Experiment gives VFe (Pm-3m) an ordered moment of 1.14 μB (CsCl type, ordered, for Fe, approximate, derived from sublattice moments of 80% ordered sample) and a net moment of 0.41 μB/atom (roughly).
Task: estimate the DFT (r2SCAN) result for CsCl-type VFe.
Answer: site magnetic moment (max.) 2.46 Bohr magnetons, net magnetization 0.37 T and magnitude of the spin polarization at the Fermi level 33 %

Task: estimate the r2SCAN+rVV10 result for AgAlCl5 (C2/m).
Answer: mean atomic volume 26.6 Å3/atom

Task: estimate the r2SCAN+rVV10 result for Tl2Cu3Pd2PtO8 (C2/c, No. 15).
Answer: heat of formation -0.75 eV per atom

Q: What does hybrid DFT (HSE06) give for BiCdS2Br (C2/m, No. 12)?
A: The theoretical smallest direct band-gap energy E_g,dir is 2.58 eV.

Q: What does r2SCAN+rVV10 give for ordered BiGa0.5Al0.5O3 (Pm, No. 6)?
A: The mean atomic volume is 12.3 Å3/atom.

Experiment gives Ca3WO6 (P21/c) a formation enthalpy of -2933 kJ/mol (298 K).
Task: estimate the DFT (PBE) result for double perovskite tricalcium tungstate.
Answer: heat of formation -2.81 eV per atom

Q: What does DFT (r2SCAN) give for Li3Zr5N7 (P3m1, No. 156)?
A: The heat of formation is -1.60 eV per atom.

Q: What does DFT (r2SCAN) give for SrNi2P2 (I4/mmm, No. 139)?
A: The shear modulus is 43 GPa and the Young's modulus (Y) is 110 GPa.

Task: estimate the DD-r2SCANH with spin-orbit coupling result for FrTaCl6 (P63mc, No. 186).
Answer: theoretical bandgap 6.10 eV

Task: estimate the DFT (PBE) result for ErPdGe (P-62m, No. 189).
Answer: mean atomic volume 19.3 Å3/atom

Task: estimate the DFT (PBE) result for KFeAuAs2 (I-4m2, No. 119).
Answer: theoretical bandgap 0.00 eV

Experimentally, GeO2 (phase not stated) has a formation enthalpy of -580 kJ/mol (298 K).
Q: What does DFT (PBE) give for GeO2 (germanium dioxide) (I4132, No. 214)?
A: The heat of formation is -1.48 eV per atom.

Q: What does DFT (PBE) give for TlBaTaSe4 (P21/m, No. 11)?
A: The mean atomic volume is 34.9 Å3/atom.

Q: What does hybrid DFT (HSE06) give for CuScP2Se6 (P-31c, No. 163)?
A: The theoretical bandgap is 1.78 eV.

Task: estimate the DFT (r2SCAN) result for LuInS2 (R-3m).
Answer: heat of formation -1.58 eV per atom

Experimentally, Sr2Mn2O5 (Pbam) has a Néel temperature of 375 K (by neutron diffraction, on a powder).
Q: What does r2SCAN+U fit to orders, Monte Carlo give for Sr2Mn2O5 (Pbam, No. 55)?
A: The Néel point from a spin-model fit to magnetic orders is 336 K.

Task: estimate the r2SCANh result for RbNa2AuO2 (Pnnm, No. 58).
Answer: theoretical smallest direct band-gap energy E_g,dir 3.33 eV, density ρ 5.34 g/cm^3 and E_hull (compound itself excluded from the hull) -19 meV per atom

Q: What does DFT (r2SCAN) give for ThCoAl2P (I4mm)?
A: The theoretical bandgap is 0.00 eV.

Task: estimate the r2SCANh result for Sr2BiFeO6 (Fm-3m, No. 225).
Answer: site magnetic moment (max.) 3.92 Bohr magnetons, net magnetization 0.00 T and ferromagnetic stabilization energy relative to the lowest competing magnetic order -119 meV per magnetic atom

Q: What does r2SCAN+U give for V5F12 (P3)?
A: The site magnetic moment (max.) is 2.24 Bohr magnetons, the net magnetization is 0.38 T, the magnitude of the spin polarization at the Fermi level is 100 % and the ferromagnetic stabilization energy relative to the lowest competing magnetic order is -27.7 meV per magnetic atom.

Task: estimate the r2SCAN+rVV10 result for Lu2S3 (lutetium sulfide) (Pnma, No. 62).
Answer: magnetization M 0.00 Bohr magnetons per atom

Q: What does DFT (r2SCAN) give for Zr6CuPb (Fm-3m)?
A: The shear modulus is 50.3 GPa and the Young's modulus (Y) is 129 GPa.

Task: estimate the DFT (r2SCAN) result for LuRh3Tl2 (P-3m1, No. 164).
Answer: theoretical bandgap 0.00 eV

Task: estimate the DFT (r2SCAN) result for USc2Zr2Pt5 (Cmcm, No. 63).
Answer: heat of formation -1.15 eV per atom